Calculated properties

monoclinic Al12P9SbAs2 (space group Cm) / mBJ / hole eff. mass (directional harmonic avg.) 0.388 m_e
wurtzite cadmium selenide(10-10) slab, 7.5 Å thick film / GGA-PBEsol / conduction band minimum below the vacuum level 4.38 eV [lab value: CdSe (wurtzite, P63mc): electron affinity 4.95 eV (300 K)]
rhombohedral BiSbSe2Te (space group R-3m), atomically thin sheet, number of layers: 3 / rVV10 / ionization energy 5.34 eV
t-zirconia(100) slab, 10.8 Å thick film / MACE-MPA-0 (machine-learned potential) / surface energy γ 0.81 J m⁻² [lab value: ZrO2 (tetragonal, P42/nmc): mean surface energy 0.9 J/m² (nanostructure, surface enthalpy, nanocrystalline samples, area from XRD crystallite size, oxide melt solution calorimetry)]
rock-salt CaSe (space group Fm-3m), (110) surface, 4.2 Å film / GGA-PBE / conduction band minimum below the vacuum level 2.43 eV [lab value: CaSe (Fm-3m): electron affinity 2.32 eV (temperature dependence of conductivity and thermionic emission)]
WHfSTe3, sheet / GGA-PBEsol / a 3.487 Å / b lattice parameter 6.240 Å / vertical distance between the top and bottom atoms 3.844 Å
rutile magnesium fluoride(100) slab (space group P42/mnm), 4.6 Å thick film / GGA-PBEsol / computed energy gap 6.48 eV [lab value: bulk MgF2 (P42/mnm): band gap 12.2 eV]
monoclinic CrMn2O4 (space group C2/c), N incorporated on the O sublattice (next to 2 Cr and 2 Mn), 1 of 16 replaced / HSE / computed largest energy gap near the Fermi level 1.831 eV / computed HOMO-LUMO energy gap ΔEHL 1.831 eV / cell spin magnetic moment 7 Bohr magnetons / max. atomic spin moment ms 4.472 Bohr magnetons
rhombohedral ZrSrN2 (space group R-3m), neutral missing Zr atom, 28-atom host supercell / DFT-LDA (remark: doubtful: the moment doesn't fit the electron count, so bands are partly filled on this k-mesh) / cell spin magnetic moment 3.318 Bohr magnetons / max. atomic spin moment ms 0.296 Bohr magnetons
Hf5Ga3 (space group P63/mcm) / DFT-LDA / density of states within about 0.4 eV of the Fermi energy 0.740 states/eV per atom
orthorhombic dinickel silicide (space group Pnma) / GGA-PBEsol / density of states within about 0.4 eV of the Fermi energy 0.419 states/eV per atom
MgTiAgTl (space group F-43m), (110) surface, 12.0 Å film / GGA-PBE / vacuum work function 4.11 eV
galena (PbS) (space group Fm-3m) / rev-vdW-DF2 / atomic volume 27.7 A^3/atom [lab value: volume 25.98 Å³/atom (200 K, diffraction)]
wurtzite gallium phosphide(10-10) slab, 13.4 Å thick film / PBE+D3(BJ) (remark: doubtful: it includes the strain energy of another functional's geometry) / surface energy γ 0.93 J m⁻² [lab value: GaP (zinc-blende, F-43m): surface energy 1.9 J/m² ((110) face)]
cubic SnSi7 (space group P-43m), P incorporated on the Si sublattice (next to 4 Si), 1 of 28 replaced / r²SCAN / a 5.565 Å / ⟨dNN⟩ (dopant site, 4-fold coordination) 2.357 Å / relative change in volume per atom -0.711 %
monoclinic SbVSe4 (space group P2/m) / optB86b-vdW (remark: doubtful: it includes the strain energy of another functional's geometry) / ΔHf -0.41 eV per atom
rock-salt tantalum carbide(001) slab, 8.9 Å thick film / GGA-PBEsol / vacuum work function 3.55 eV [lab value: work function 4.3 eV ((001) face, experiment quoted from Aizawa)]
trigonal NbTiC(11-20) slab (space group P3m1), 6.2 Å thick film / GGA-PBE / average nearest-neighbor distance 2.071 Å / film thickness t from the outermost nuclear positions 4.540 Å / shortest nearest-neighbor distance 2.018 Å
tetragonal MoGeSi(110) slab (space group I4mm), 9.2 Å thick film / GGA-PBEsol / vacuum work function 4.32 eV
monoclinic InAl3PAs3 (space group Pm), neutral Al on the In site, relative to the pure elements, supercell of 32 atoms / SevenNet-0 (machine-learned potential) / defect formation energy -0.66 eV
trigonal Y2CH2(11-20) slab (space group P-3m1), 5.4 Å thick film / GGA-PBEsol (remark: doubtful) / vacuum work function 2.65 eV
chalcopyrite AgGaS2 (space group I-42d), (110) surface, 6.1 Å film / GGA-PBE / computed minimum vertical band gap 2.012 eV [lab value: bulk AgGaS2 (I-42d): band gap 2.7 eV (300 K, thermal gap)]
cubic Nb3Sb (space group Pm-3n) / GGA-PBEsol / density of states within about 0.4 eV of the Fermi energy 0.735 states/eV per atom / isotropic shear modulus μ (Hill approximation) 89.26 GPa / Young's modulus (Voigt–Reuss–Hill average) 231.1 GPa / elastic tensor component C11 335.9 GPa / elastic tensor component C12 113.2 GPa / elastic tensor component C44 76.95 GPa
orthorhombic AlY2Si2 (space group Immm) / r²SCAN / a 4.077 Å / b lattice parameter 5.710 Å / c lattice constant 8.750 Å [lab value: a = 4.05, b = 5.748, c = 8.663 Å (diffraction, on the paper's own axes)]